{"formula": "ZnBeTe₂", "sg": "I4̄2d", "xc": "PET-MAD-S 1.6+D3(BJ) (machine-learned potential)", "lowest optical phonon at the zone centre (negative if imaginary) [cm⁻¹]": 70.26, "mean lattice thermal conductivity at 300 K [W/(m K)]": 19.81, "lattice thermal conductivity across the c axis at 300 K [W/(m K)]": 20.22, "lattice thermal conductivity along the c axis at 300 K [W/(m K)]": 19.00, "mean lattice thermal conductivity at 300 K with a single isotope of each element [W/(m K)]": 20.97}
{"formula": "NaCu3Se2", "sg": "P-3m1", "xc": "DD-r²SCANH", "calculated band gap [eV]": 1.82}
{"formula": "TiReSSe3", "sg": "P3m1", "xc": "rVV10", "remark": "without LO-TO splitting", "highest zone-center phonon [cm⁻¹]": 303}
{"formula": "SnCdO₃", "sg": "Cmcm", "measured": "SnCdO3 (Pnma): band gap = 3.0 eV (powder)", "xc": "GGA-PBEsol", "calculated band gap [eV]": 0.65}
{"formula": "Sn₃GaAu₄Mg₄", "sg": "P4̄3m", "xc": "r²SCAN", "calculated band gap [eV]": 0.00}
{"formula": "Re₂TaS₅Se", "sg": "P3m1", "xc": "BEEF-vdW", "density of states within about 0.2 eV of the Fermi level [states/eV per atom]": 0.788, "spin polarisation near the Fermi level [%]": 22.01, "largest spin moment on one atom [μB]": 0.535}
{"formula": "CaSrNCl", "sg": "P6₃mc", "xc": "GGA-PBEsol", "elastic constant C33 [GPa]": 109.8, "elastic constant C44 [GPa]": 28.87, "Poisson's ratio (Hill average)": 0.251, "longitudinal speed of sound in a polycrystal [km/s]": 5.373, "transverse speed of sound in a polycrystal [km/s]": 3.098, "elastic Debye temperature [K]": 374.8}
{"formula": "ilmenite-type ZnGeO₃", "sg": "R3̄", "case": "-2.4% biaxial strain in the (0001) plane", "xc": "r²SCAN", "remark": "without LO-TO splitting", "highest zone-center phonon [cm⁻¹]": 737}
{"formula": "InScSb₂S₆", "sg": "R3m", "case": "+3% biaxial strain in the (0001) plane, other dimensions held", "xc": "HSE", "calculated band gap [eV]": 1.12}
{"formula": "A15 IrNb₃", "case": "+0.5% biaxial strain in the (001) plane", "xc": "HSE", "density of states within about 0.2 eV of the Fermi level [states/eV per atom]": 0.395, "energy relative to the unstrained cell [meV/atom]": 1.381, "mean in-plane stress, positive in tension [GPa]": 2.625}
{"formula": "Sn₃ZrSe₈", "sg": "P2/m", "xc": "HSE06+D3(BJ)", "formation energy [eV per atom]": -0.69}
{"formula": "In₂WZr₃C₂", "sg": "P3m1", "xc": "r²SCAN", "resistivity from phonons at 300 K (in the basal plane) [μΩ cm]": 32.54, "resistivity from phonons at 300 K (along c) [μΩ cm]": 138.3, "electrons' mean free path at 300 K [nm]": 11.23}